DFT results

In experiments on bulk NaI (Fm-3m), the band gap is 5.9 eV (300 K, Tl-activated scintillator). r2SCAN gives the B1 NaI (001) surface (12.8 Å film) a calculated E_gap of 4.6 eV. PBEsol predicts that the (100) surface of PdNiGe (Pmn21) (3.9 Å film) has a calculated E_gap of 0.0 eV. PBE+D3(BJ) gives tetragonal γ-LiAlO₂ a calculated E_gap of 4.7 eV. Experiment gives bulk Ni2B (I4/mcm) a band gap of 0 eV (metallic, no gap). vdW-DF2 gives the Ni₂B (101) surface (I4/mcm) (4.8 Å film) a calculated E_gap of 0.0 eV. r2SCANh predicts that CsRbY₂Cd₂N₄ (P222) has a calculated E_gap of 1.1 eV. PW91 gives the CsCl-type ScAg (110) surface (7.3 Å film) a calculated E_gap of 0.0 eV. LDA gives CsSc3Au2Te6 (C2/m) a calculated E_gap of 0.0 eV. Experimentally, WMoS4 (alloy, P63/mmc) has a band gap of 1.4 eV (photoluminescence at ambient conditions). HSE06@PBE predicts that WMoS4 (C2/m) has a calculated E_gap of 1.3 eV. LDA predicts that the zinc blende GaBi (110) surface (8.9 Å film) (remark: doubtful: the gap is so narrow that the bands may be crossed or inverted) has a calculated E_gap of 0.1 eV. r2SCAN gives Ti₂Ni₂PtSi (P2₁/m) a calculated E_gap of 0.0 eV. PBE0@PBE gives the tetragonal YOCl (100) surface (P4/nmm) (5.9 Å film) a calculated E_gap of 5.7 eV. r2SCAN+D3(BJ)-ATM predicts that a sheet of TiSnS2Se2 (Pm) (1 layer) has a calculated E_gap of 0.0 eV.